First-principles data

With HSE06, we obtain for K2NiF4-type Sr$_2$SnO$_4$ (I4/mmm) a calculated smallest direct gap of 4.915 eV and a hole mass (harmonic mean over directions) of 1.341 m_e. When Sr2SnO4 (Cmce) is measured, the optical gap is 4.6 eV (roughly, at an unstated temperature, by optical absorption).